With rev-vdW-DF2, we obtain for CH4N2Se (space group P4/nmm, No. 129) a Voigt–Reuss–Hill shear modulus of 8.53 GPa, a Young's modulus (Voigt–Reuss–Hill average) of 22.46 GPa, a c11 of 27.73 GPa, a c12 of 10.59 GPa and a c13 of 17.26 GPa. With SevenNet-0 (machine-learned potential), we obtain for Cu4ZnCdAl2Te8 (space group Amm2, No. 38) ((001) in-plane biaxial strain of -0.5%) a strain-induced change in total energy of 0.146 meV atom⁻¹ and a mean in-plane normal stress in the tension-positive convention of -0.163 GPa. With HSE06+D3, we obtain for N (space group C2/c) (at 4 GPa) a mean atomic volume of 15 Å³/atom. Calculations on the Mg-Ta-Ru-Au compound MgTaRuAu (space group F-43m, No. 216) with HSE yield a mean atomic volume of 16 Å³/atom. Calculations on YSc3AlN5 (space group Imm2) with AM05 yield a calculated smallest direct gap of 0.594 eV. With r²SCAN, we obtain for the palladium nickel tin antimonide Pd7Ni2Sn2Sb (space group P-3m1, No. 164) (pressurized to 4 GPa) a mean atomic volume of 15 Å³/atom. With GGA-PBEsol, we obtain for the lead niobium sulfide PbNb6S16 (space group Amm2, No. 38) (pressurized to 4 GPa) a mean atomic volume of 21 Å³/atom. Calculations on V4AuAlSi2 (space group P-6m2) with TPSS (remark: doubtful: it includes the strain energy of another functional's geometry) yield a ΔHf of 0.1 eV atom⁻¹. Calculations on the Cr-Ni-Al compound Cr3NiAl4 (space group P4/mmm, No. 123) with WC yield a DOS within ~0.2 eV of EF of 0.576 states/eV per atom, an electron spin polarization in an energy window around EF of -28.73 % and a highest spin moment of any atom of 2.546 Bohr magnetons. Calculations on B2 RuGa (space group Pm-3m) (-1.5% biaxial strain in the (001) plane) with GGA-PBEsol yield a mean atomic volume of 13 Å³/atom. In the lab, unstrained RuGa (Pm-3m) shows a volume of 13.64 Å³/atom (diffraction). With DD-r2SCANH, we obtain for MgCdGe2As4 (space group C2, No. 5) (I-4-type ordering) a calculated electronic band gap of 1.1 eV. With r2SCAN+D4, we obtain for C5H10N2Te2 (space group C2/c) (at 4 GPa) (remark: doubtful: the cell isn't fully relaxed) a harmonic mean of the directional hole effective masses of 0.765 m_0. With GGA-PBEsol, we obtain for the hafnium zirconium carbide HfZr5C6 (space group C2/m, No. 12) ((100) in-plane biaxial strain of +1.5%) a mean atomic volume of 13 Å³/atom. Calculations on Ca7Sb3O2 (space group I4/mmm) (on the lattice of Ca7Bi3O2) with MACE-MPA-0 (machine-learned potential) yield a c44 of 27.91 GPa, an isotropic Poisson ratio (VRH) of 0.208, a longitudinal sound velocity vl (polycrystalline) of 4.571 km/s, a transverse wave speed cT in a polycrystalline solid of 2.774 km/s and a θD^el of 307.3 K. With MACE-MPA-0 (machine-learned potential), we obtain for the Mn-Ru-Fe-Al compound MnRuFeAl (space group F-43m, No. 216) (remark: not the ground state) a Voigt–Reuss–Hill shear modulus of 85.04 GPa, a Young's modulus (Voigt–Reuss–Hill average) of 220.7 GPa, a c11 of 242.7 GPa, a c12 of 150.8 GPa, a c44 of 128.3 GPa and an isotropic Poisson ratio (VRH) of 0.297. Calculations on CsNaPo (space group P4/nmm, No. 129) with HSE yield a mean atomic volume of 44 Å³/atom. Calculations on InAl3P3As (space group P3m1) (on the lattice of GaAl3P3As) with r²SCAN yield a c33 of 197.2 GPa, a c44 of 34.09 GPa, an isotropic Poisson ratio (VRH) of 0.316, a longitudinal sound velocity vl (polycrystalline) of 6.686 km/s, a transverse wave speed cT in a polycrystalline solid of 3.469 km/s and a θD^el of 418.9 K. Calculations on the strontium zinc silicide Sr3Zn4Si2 (space group C2/m, No. 12) ((001) in-plane biaxial strain of +0.75%) with r²SCAN yield a lattice parameter a of 11.80 Å, a lattice parameter b of 4.346 Å, a cell parameter along the c axis of 8.743 Å, a density ρ of 4.380 g/cm³, a mean nearest-neighbor separation of 2.752 Å and a smallest first-neighbour distance of strontium of 3.283 Å. Calculations on Pd7Cu2 (space group C2/m) with GGA-PBEsol yield a mean atomic volume of 14 Å³/atom. With SG4, we obtain for Li2MgSiS2Te2 (space group C2, No. 5) a mean atomic volume of 24 Å³/atom. Calculations on PbPo (space group F-43m, No. 216) with HSE (remark: without LO-TO splitting) yield a highest optical phonon frequency at Γ of 89 cm-1. With r²SCAN, we obtain for the Ni-Pt-Sn compound NiPtSn8 (space group C222, No. 21) a mean atomic volume of 23 Å³/atom. With rev-vdW-DF2, we obtain for the vanadium titanium niobium sulfide VTiNbS6 (space group R3, No. 146) (constrained to the VHfNbS6 lattice) a mean nearest-neighbor separation of 2.421 Å and an avg. NN distance at the Ti site (6 neighbors) of 2.441 Å. With PET-MAD-S 1.6 (machine-learned potential), we obtain for Pb3Ge12Si (space group R3m, No. 160) a ΔHf of 0.2 eV atom⁻¹. With r²SCAN, we obtain for the tantalum molybdenum oxide TaMo3O8 (space group R-3, No. 148) a net magnetic moment μ of 0.6 μ_B/atom. With HSE, we obtain for AlGa5N5As (space group P3m1, No. 156) (pressurized to 3 GPa) a DOS within ~0.4 eV of EF of 0.053 states/eV per atom. Calculations on the Mn-Co compound MnCo3 (space group P4/mmm, No. 123) with MACE-MPA-0 (machine-learned potential) yield a K0 of 170 GPa. With r²SCAN, we obtain for the rubidium cesium hydride Rb4CsH5 (space group R-3m, No. 166) a ΔHf of -0.3 eV atom⁻¹. With HSE06@PBE, we obtain for HfSiO4 (space group I41/amd, No. 141) (+1.5% uniaxial strain parallel to [110]) a calculated electronic band gap of 7.4 eV. Measurements on unstrained HfSiO4 (amorphous) find a band gap of 6.0 eV. Calculations on molybdite (MoO3) with M06-2X yield a calculated smallest direct gap of 7.191 eV. In the lab, MoO3 (orthorhombic alpha-MoO3, Pnma) shows a smallest direct gap of 3.2 eV (nanostructure, diffuse reflectance spectroscopy). Calculations on the tantalum niobium carbide TaNbC2 (space group P-3m1, No. 164) (pressurized to 8 GPa) with LDA yield a calculated electronic band gap of 0.0 eV. Calculations on the thallium palladium selenide Tl2PdSe2 (space group Immm, No. 71) with r²SCAN yield a DOS within ~0.2 eV of EF of 0.106 states/eV per atom.